DFT results

Q: What does DFT (PBEsol) give for InZnSc2 in P4/mmm ([100], [001] shear strain component = +4.5%) (remark: without LO-TO splitting)?
A: The highest phonon wavenumber at q = 0 (without LO–TO splitting) is 229 cm^-1.

Q: What does rigid-ion Morse (force field) give for ZrSiGe2O8 in Immm (at 5 GPa) (remark: without LO-TO splitting)?
A: The highest phonon wavenumber at q = 0 (without LO–TO splitting) is 1089 cm^-1.

Q: What does r2SCAN+D3(BJ) give for YInO3 in Pnma (-0.8% biaxial strain in the (010) plane) (remark: without LO-TO splitting)?
A: The highest phonon wavenumber at q = 0 (without LO–TO splitting) is 651 cm^-1.
Measurements on unstrained YInO3 (P63cm) find a highest zone-centre phonon of 611 cm⁻¹ (powder, 295 K, Raman).

Task: estimate the EAM (force field) result for L12 Pt3Zr (remark: without LO-TO splitting).
Answer: highest phonon wavenumber at q = 0 (without LO–TO splitting) 178 cm^-1

Task: estimate the optPBE-vdW result for BaKAs in P63/mmc (remark: without LO-TO splitting).
Answer: highest phonon wavenumber at q = 0 (without LO–TO splitting) 144 cm^-1

Task: estimate the DFT (PBEsol) result for MgCdSSe in P3m1 (remark: without LO-TO splitting).
Answer: highest phonon wavenumber at q = 0 (without LO–TO splitting) 362 cm^-1

Task: estimate the PET-OMAD-S (machine-learned potential) result for In2B2AsSb3 in Pmm2 (remark: without LO-TO splitting).
Answer: highest phonon wavenumber at q = 0 (without LO–TO splitting) 514 cm^-1

Task: estimate the r2SCAN meta-GGA result for Al5N2As3 in R3m (constrained to the Al5N2P3 lattice) (remark: without LO-TO splitting).
Answer: highest phonon wavenumber at q = 0 (without LO–TO splitting) 755 cm^-1

Q: What does PET-MAD-S 1.6 (machine-learned potential) give for NbHfTi2C4 in P4mm (remark: without LO-TO splitting)?
A: The highest phonon wavenumber at q = 0 (without LO–TO splitting) is 661 cm^-1.

Task: estimate the DFT (PBEsol) result for SiC in P3m1 ([11-20] axis strained uniaxially by +3%) (remark: without LO-TO splitting).
Answer: highest phonon wavenumber at q = 0 (without LO–TO splitting) 912 cm^-1
In the lab, unstrained SiC (3-layer polytype, F-43m) shows a highest zone-centre phonon of 795 cm⁻¹ (Raman).

Task: estimate the HSE06 hybrid DFT result for delafossite CoPtO2 ((0001) biaxial strain, ε∥ = +2.4%, ε⊥ = 0) (remark: without LO-TO splitting).
Answer: highest phonon wavenumber at q = 0 (without LO–TO splitting) 744 cm^-1
When unstrained CoPtO2 (delafossite, R-3m) is measured, the highest zone-centre phonon is 728 cm⁻¹ (A1g, highest of Raman-active modes only, Raman scattering).

Task: estimate the PET-MAD-S 1.6 (machine-learned potential) result for RbBC in P63/mmc (remark: without LO-TO splitting).
Answer: highest phonon wavenumber at q = 0 (without LO–TO splitting) 832 cm^-1

Task: estimate the r2SCAN meta-GGA result for MgCN2 in R-3m (remark: without LO-TO splitting).
Answer: highest phonon wavenumber at q = 0 (without LO–TO splitting) 2176 cm^-1

Q: What does r2SCAN meta-GGA give for InBiS3 in P21/m (under biaxial strain of +0.8% in the (010) plane) (remark: without LO-TO splitting)?
A: The highest phonon wavenumber at q = 0 (without LO–TO splitting) is 298 cm^-1.

Task: estimate the DFT (PBEsol) result for SnIn2Rh2 in P-3m1 (remark: without LO-TO splitting).
Answer: highest phonon wavenumber at q = 0 (without LO–TO splitting) 201 cm^-1

Q: What does r2SCAN meta-GGA give for ZnCdGeSe4 in I-4 ([100] axis strained uniaxially by +1.2%) (remark: without LO-TO splitting)?
A: The highest phonon wavenumber at q = 0 (without LO–TO splitting) is 280 cm^-1.